Computed values

SnPb₂O₄ (#135), +2.4% isotropic strain within the (100) plane
functional: CHGNet 0.3.0 (machine-learned potential)
strain-induced change in total energy: 1.723 meV atom⁻¹
mean biaxial stress (tension positive): 0.927 GPa

thortveitite-type Mg₂As₂O₇, -1% isotropic strain within the (001) plane
functional: GGA-PBEsol
V/N: 11.9 Å³ per atom
observed: unstrained Mg2As2O7 (C2/m): volume = 11.77 Å³/atom (diffraction)

Cr6OsO12 (R-3)
functional: r²SCAN
maximum atom-resolved spin moment: 2.900 Bohr magnetons

Fe7Co4Ni3 (Pm)
functional: GGA-PBEsol
V/N: 10.8 Å³ per atom